Crystal & Symmetry & System & Functional & Remark & Result & measured \\
\hline
ZnLaSn & I4/mmm & - & AM05 & doubtful: the average over energy may be far from the value at the Fermi level itself, and can even change the other way & electronic density of states near the Fermi level (within about 0.2 eV) 0.489 states/eV per atom & - \\
Pd$_5$SnSe$_2$ & I4/mmm & biaxially strained by +3% in the (001) plane, cell otherwise fixed & optB88-vdW & - & electronic density of states near the Fermi level (within about 0.2 eV) 0.528 states/eV per atom & - \\
ScCo$_2$Sn & Fm$\bar{3}$m & at 10 GPa & optB88-vdW+SOC & - & electronic density of states near the Fermi level (within about 0.2 eV) 0.383 states/eV per atom; largest on-site spin moment 0.597 μ_B; largest magnitude of the atomic orbital moment μ$_L$ 0.025 μ_B & ScCo2Sn (Fm-3m) at ambient pressure: ordered moment 0.55 μB (for Co, magnetization at 5 K) \\
ordered Sn$_{0.5}$Ge$_{0.25}$Si$_{0.25}$ & Fmm2 & under biaxial strain of -1% in the (100) plane & r2SCAN & - & electronic density of states near the Fermi level (within about 0.2 eV) 0.073 states/eV per atom; energy relative to the unstrained structure 1.960 meV/atom; mean in-plane stress (negative in compression) -1.022 GPa & - \\
TiNi$_3$In$_2$ & P4/mmm & - & LDA & - & electronic density of states near the Fermi level (within about 0.2 eV) 0.390 states/eV per atom & - \\
VSb$_2$ & I4/mcm & at the lattice parameters of FeSb$_2$ & MS-B86bl & - & electronic density of states near the Fermi level (within about 0.2 eV) 0.699 states/eV per atom & - \\
MnRhPtGa & F$\bar{4}$3m & at the lattice parameters of MnRhPtAl & r2SCAN-L & - & electronic density of states near the Fermi level (within about 0.2 eV) 0.416 states/eV per atom; average band velocity magnitude at E$_F$ 5.281 10⁵ m/s; electron spin polarization in an energy window around E$_F$ 3.54 %; largest on-site spin moment 3.849 μ_B & - \\
FeCoNi$_2$ & P4/mmm & biaxially strained by +2% in the (001) plane, cell otherwise fixed & HSE06 & - & electronic density of states near the Fermi level (within about 0.2 eV) 0.331 states/eV per atom; electron spin polarization in an energy window around E$_F$ -48.59 %; largest on-site spin moment 3.415 μ_B; energy relative to the unstrained structure 8.745 meV/atom; mean in-plane stress (negative in compression) 5.979 GPa & - \\
CoSe & P6$_3$/mmc & - & r2SCAN+rVV10 & - & electronic density of states near the Fermi level (within about 0.2 eV) 0.717 states/eV per atom; average band velocity magnitude at E$_F$ 3.400 10⁵ m/s & - \\
Ge$_3$Si$_2$C & P3m1 & under biaxial strain of +2.4% in the (11$\bar{2}$0) plane & SG4 & - & electronic density of states near the Fermi level (within about 0.2 eV) 0.115 states/eV per atom; energy relative to the unstrained structure 12.71 meV/atom; mean in-plane stress (negative in compression) 4.618 GPa & - \\
CoIn$_2$ & P4/mmm & - & HSE06 & - & electronic density of states near the Fermi level (within about 0.2 eV) 0.427 states/eV per atom; average band velocity magnitude at E$_F$ 7.978 10⁵ m/s; polycrystalline shear modulus in the Voigt-Reuss-Hill approximation 49.70 GPa; aggregate Young's modulus Y (VRH) 128.4 GPa; C11 184.7 GPa; C12 43.01 GPa & - \\
Zr2CdC & P63/mmc & on the lattice of Zr2InC & mBEEF & - & electronic density of states near the Fermi level (within about 0.2 eV) 0.664 states/eV per atom & - \\